Formula & Space group & System & Functional & Remark & Atomic volume [Å³/atom] & lab value \\
\hline
Al$_{3}$Se$_{3}$S & R$\bar{3}$m & - & PBEsol & - & 20.4 & - \\
GeSe & F-43m & at 2 GPa & r2SCAN+rVV10 & - & 29.2 & GeSe (Pnma) at ambient pressure: volume = 22.91 Å³/atom (diffraction) \\
P3-NaVS$_{2}$ & - & under uniaxial strain of +1% in the [11$\bar{2}$0] direction & SevenNet-0 (machine-learned potential) & not the ground state & 18.4 & unstrained NaVS2 (R3m): volume = 16.98 Å³/atom (diffraction) \\
Mg$_{4}$La$_{4}$BiSb$_{3}$O$_{2}$ & Amm2 & - & MACE-MPA-0 (machine-learned potential) & - & 24.1 & - \\
BaIn2O4 & P21/m & - & r2SCAN & - & 15.8 & BaIn2O4 (P21/c): volume = 14.68 Å³/atom (diffraction) \\
C$_{14}$H$_{6}$Mn$_{2}$O$_{6}$ & P$\bar{1}$ & under an applied pressure of 3 GPa & r2SCAN+D3(BJ) & - & 10.0 & C14H6Mn2O6 (P-1) at ambient pressure: volume = 12.14 Å³/atom (150 K, diffraction) \\
Zr$_{4}$HfSiN$_{2}$ & P$\bar{6}$m2 & -1.2% (0001) biaxial strain & r2SCAN & - & 16.4 & - \\
TiSOCl$_{6}$ & P$\bar{1}$ & -2% (001) biaxial strain & r2SCAN+D3(BJ) & - & 23.8 & - \\
IrCo$_{8}$ & I4/mmm & - & PBEsol & - & 10.8 & - \\
MgCuSTe & P4/mmm & at 3 GPa & AM05 & - & 19.0 & - \\
Cs2UO4 & Cmmm & - & SevenNet-l3i5 (machine-learned potential) & - & 27.9 & - \\
LuCuSb$_{2}$ & P4/nmm & - & r2SCAN & - & 22.0 & - \\